Simulation summary

crystal; space group; system; theory; result; observed
Ga5AlN6; P3m1; Cd substituting for Ga (site 5 of 5), 1 in 20; DFT-r2SCAN; "theoretical largest energy gap near the Fermi level 2.159 eV; theoretical energy of the lowest unoccupied state relative to the highest occupied state 0.000 eV"; -
Sn2S3Se; -; neutral V(Se) in a sheet, 36-atom cell; DFT-PBE; "theoretical largest energy gap near the Fermi level 0.720 eV; theoretical energy of the lowest unoccupied state relative to the highest occupied state 0.720 eV"; -
Ga3PAs2; P3m1; C(P), 1 in 4; DFT-PBE; "theoretical largest energy gap near the Fermi level 0.389 eV; theoretical energy of the lowest unoccupied state relative to the highest occupied state 0.000 eV"; -
HfSn2S4Se2; -; ultrathin sheet; DFT-HSE06; "theoretical largest energy gap near the Fermi level 1.508 eV; theoretical energy of the lowest unoccupied state relative to the highest occupied state 1.508 eV"; -
wurtzite aluminum arsenide; P6_3mc; neutral V(As), 36-atom cell; DFT-r2SCAN; "theoretical largest energy gap near the Fermi level 1.010 eV; theoretical energy of the lowest unoccupied state relative to the highest occupied state 0.000 eV"; undoped AlAs (F-43m): band gap = 2.16 eV
α-quartz GeO2; P3121; -; PBE+D3(BJ); "theoretical largest energy gap near the Fermi level 3.223 eV; theoretical energy of the lowest unoccupied state relative to the highest occupied state 3.223 eV"; band gap = 6.6 eV (hexagonal, quartz type)
Na6SnWO8; P2; neutral Sn(Na) (site 1 of 6), 32-atom cell; DFT-r2SCAN; "theoretical largest energy gap near the Fermi level 0.922 eV; theoretical energy of the lowest unoccupied state relative to the highest occupied state 0.000 eV"; -
Na3AgS2; Ibam; -; DFT-HSE06; "theoretical largest energy gap near the Fermi level 3.332 eV; theoretical energy of the lowest unoccupied state relative to the highest occupied state 3.332 eV"; -
GeSi3O8; P2/m; Al(Si) (site 1 of 2), 1 in 12; r2SCAN+rVV10; "theoretical largest energy gap near the Fermi level 4.602 eV; theoretical energy of the lowest unoccupied state relative to the highest occupied state 0.000 eV"; -
vacancy-ordered double perovskite cesium hexabromoplatinate; -; neutral V(Br), 36-atom cell; HSE06@PBE; "theoretical largest energy gap near the Fermi level 1.511 eV; theoretical energy of the lowest unoccupied state relative to the highest occupied state 1.511 eV; net spin magnetization integrated over the cell 1 Bohr magnetons; largest single-site spin moment (m_max) 0.420 Bohr magnetons"; undoped Cs2PtBr6 (Fm-3m): optical gap = 1.88 eV (powder)
tungsten ditelluride; -; Sb(W) in a sheet, 1 in 12; r2SCAN+rVV10; "theoretical largest energy gap near the Fermi level 0.200 eV; theoretical energy of the lowest unoccupied state relative to the highest occupied state 0.000 eV"; -
PbCdSSe; R3m; neutral O(i), 28-atom cell; r2SCAN+rVV10; "theoretical largest energy gap near the Fermi level 1.386 eV; theoretical energy of the lowest unoccupied state relative to the highest occupied state 1.386 eV"; -
t-selenium; -; -; HSEsol; "theoretical largest energy gap near the Fermi level 1.018 eV; theoretical energy of the lowest unoccupied state relative to the highest occupied state 1.018 eV"; band gap = 1.74 eV (hexagonal, 300 K, direct)
2H beta-gallium selenide; -; under +2.4% of biaxial strain in the (0001) plane; r2SCAN+D3(BJ); "theoretical largest energy gap near the Fermi level 0.797 eV; theoretical energy of the lowest unoccupied state relative to the highest occupied state 0.797 eV"; unstrained GaSe (P63/mmc): band gap = 2.01 eV (295 K, photoluminescence peak)
In2Ga2AlP5; Cm; -; DFT-PBE; "theoretical largest energy gap near the Fermi level 0.946 eV; theoretical energy of the lowest unoccupied state relative to the highest occupied state 0.946 eV"; -
β-silicon nitride; -; C(N) (site 1 of 2), 1 in 16; WC; "theoretical largest energy gap near the Fermi level 2.430 eV; theoretical energy of the lowest unoccupied state relative to the highest occupied state 0.306 eV"; undoped Si3N4 (amorphous): band gap = 5.0 eV (298 K)
2H-aluminum nitride; -; neutral N(i), under -0.5% of biaxial strain in the (0001) plane, 36-atom cell; HSE06@PBE; "theoretical largest energy gap near the Fermi level 1.888 eV; theoretical energy of the lowest unoccupied state relative to the highest occupied state 1.765 eV; net spin magnetization integrated over the cell 1 Bohr magnetons; largest single-site spin moment (m_max) 0.221 Bohr magnetons"; undoped AlN (wurtzite, P63mc): band gap = 6.2 eV (300 K, direct)
Ga3BAs4; P-43m; neutral As(B), 32-atom cell; HSE06@PBE; "theoretical largest energy gap near the Fermi level 1.004 eV; theoretical energy of the lowest unoccupied state relative to the highest occupied state 1.004 eV"; -
zinc-blende CdTe; F-43m; Mn substituting for Cd, 1 in 16; PBE0; "theoretical largest energy gap near the Fermi level 2.358 eV; theoretical energy of the lowest unoccupied state relative to the highest occupied state 2.358 eV; net spin magnetization integrated over the cell 5 Bohr magnetons; largest single-site spin moment (m_max) 4.409 Bohr magnetons"; undoped CdTe (sphalerite, F-43m): band gap = 1.5 eV (at Γ)
Ga2S2Te; I4_1md; As(Te), 25% As; DFT-PBEsol; "theoretical largest energy gap near the Fermi level 1.222 eV; theoretical energy of the lowest unoccupied state relative to the highest occupied state 0.431 eV"; -
AlBN2; P-4m2; Pb(Al), 1 in 8; DFT-HSE06; "theoretical largest energy gap near the Fermi level 2.637 eV; theoretical energy of the lowest unoccupied state relative to the highest occupied state 1.196 eV; net spin magnetization integrated over the cell 1 Bohr magnetons; largest single-site spin moment (m_max) 0.158 Bohr magnetons"; -
MgZn4O5; Cm; neutral V(O) (site 2 of 5), 30-atom cell; HSE06@PBE; "theoretical largest energy gap near the Fermi level 3.053 eV; theoretical energy of the lowest unoccupied state relative to the highest occupied state 3.053 eV"; Mg0.2Zn0.8O (wurtzite, P63mc): band gap = 3.58 eV (film, 300 K, UV-Vis transmittance and reflectance)
galena (lead sulfide); Fm-3m; neutral V(Pb), 32-atom cell; DFT-PBEsol; "theoretical largest energy gap near the Fermi level 0.349 eV; theoretical energy of the lowest unoccupied state relative to the highest occupied state 0.000 eV"; undoped PbS (NaCl type, Fm-3m): band gap = 0.42 eV
GaAl3N4; Cm; under -2.25% of biaxial strain in the (001) plane ({10-11} on the underlying hexagonal axes); PBE+D4; "theoretical largest energy gap near the Fermi level 3.677 eV; theoretical energy of the lowest unoccupied state relative to the highest occupied state 3.677 eV"; Al0.75Ga0.25N (alloy, wurtzite, P63mc): band gap = 5.25 eV (film, 300 K, deep-UV photoluminescence)
titanium dioxide; Imma; Er(Ti), under +3% of biaxial strain in the (100) plane, 1 in 10; DFT-PBEsol; "theoretical largest energy gap near the Fermi level 1.676 eV; theoretical energy of the lowest unoccupied state relative to the highest occupied state 0.417 eV"; undoped TiO2 (tetragonal): band gap = 3.05 eV
SiGe; R3m; -; MS2; "theoretical largest energy gap near the Fermi level 0.837 eV; theoretical energy of the lowest unoccupied state relative to the highest occupied state 0.837 eV"; Si0.5Ge0.5 (alloy, amorphous): optical gap = 1.45 eV (film, hydrogenated a-Si,Ge:H, about 50 at.% Ge, glow discharge, Tauc plot)
disilicon dinitride oxide; Cmc2_1; Ge(Si), 1 in 12; DFT (LDA); "theoretical largest energy gap near the Fermi level 4.430 eV; theoretical energy of the lowest unoccupied state relative to the highest occupied state 4.430 eV"; -
MgZn5O6; Cm; neutral V(O) (site 5 of 6), 36-atom cell; HSE06@PBE; "theoretical largest energy gap near the Fermi level 2.836 eV; theoretical energy of the lowest unoccupied state relative to the highest occupied state 2.836 eV"; -
Al5GaN6; P31m; C(N) (site 2 of 3), 5.56% C; PBE0@PBE; "theoretical largest energy gap near the Fermi level 3.006 eV; theoretical energy of the lowest unoccupied state relative to the highest occupied state 1.946 eV; net spin magnetization integrated over the cell 1 Bohr magnetons; largest single-site spin moment (m_max) 0.173 Bohr magnetons"; -
TiSi5C6; P3m1; B(C) (site 1 of 6), 5.56% B; DFT-r2SCAN; "theoretical largest energy gap near the Fermi level 0.477 eV; theoretical energy of the lowest unoccupied state relative to the highest occupied state 0.000 eV"; -
rhombohedral barium titanate; -; neutral V(Ba), 35-atom cell; DFT-PBE; "theoretical largest energy gap near the Fermi level 2.564 eV; theoretical energy of the lowest unoccupied state relative to the highest occupied state 0.000 eV"; undoped BaTiO3 (tetragonal, P4mm): band gap = 3.2 eV
scandium aluminate; R3c; Co(Al), 25% Co; DFT-PBE; "theoretical largest energy gap near the Fermi level 1.922 eV; theoretical energy of the lowest unoccupied state relative to the highest occupied state 1.486 eV"; -